First-principles data

With HSE06@PBE, we obtain for orthorhombic MgZn2O3 (Imm2, orthorhombic) (ε_biax = +3% in the (001) plane, all other strains zero) a theoretical energy band gap of 2.96 eV. As measured, MgZn2O3 (alloy, P63mc) has a band gap of 3.99 eV (film, optical transmission).
With DFT (PBEsol), we obtain for tetragonal Ta5Nb2Ru7 (P4/mmm, tetragonal) ((001)-plane biaxial strain: +4.5%) an average DOS within approximately ±0.4 eV of the Fermi level of 1.144 states/eV per atom and a mean biaxial stress (tension positive) of -2.580 GPa.